Simulation summary

| Formula | Symmetry | System | Method | Remark | Volume [Å³ per atom] | experiment |
|---|---|---|---|---|---|---|
| PI3 | R-3 | -1.5% uniaxial strain along [1-100] | r2SCAN+D3(BJ) | - | 39.3 | - |
| SiGe3 | C2/m | - | GFN1-xTB (tight binding) | - | 23.7 | - |
| SrTiO3 | P4mm | - | LAK | doubtful | 12.3 | SrTiO3 (Pm-3m): volume 11.91 Å³/atom (diffraction) |
| Cd2Zn3S5 | R3m | under biaxial strain of -2% in the (11-20) plane | Stillinger-Weber (force field) | - | 21.2 | - |
| trigonal tellurium | - | - | DFT (r2SCAN) | - | 36.0 | volume 33.77 Å³/atom (diffraction) |
| Ti4ZnGeC2 | P-6m2 | - | DFT (PBE) | - | 13.7 | - |
| HfNbGe2Si2 | C2 | - | PET-OMat-S (machine-learned potential) | - | 16.3 | - |
| Zn2As3I | C2/c | +0.75% uniaxial strain along [010] | DFT (PBE) | - | 24.4 | - |
| La2AgInSb4 | P-4m2 | under 1.5 GPa pressure | DFT (PBEsol) | - | 26.3 | - |
| NbPF | Cmmm | - | MACE-MPA-0 (machine-learned potential) | doubtful: it relaxed to a cell whose proportions differ from the given one's by over 8% | 16.6 | - |
| K3B2Nb3O12 | P31m | under biaxial strain of +1.6% in the (0001) plane | SevenNet-l3i5 (machine-learned potential) | - | 14.1 | unstrained K3B2Nb3O12 (P31m): volume 13.16 Å³/atom (diffraction) |
| Ga4C | R-3m | - | DFT (LDA) | - | 14.7 | - |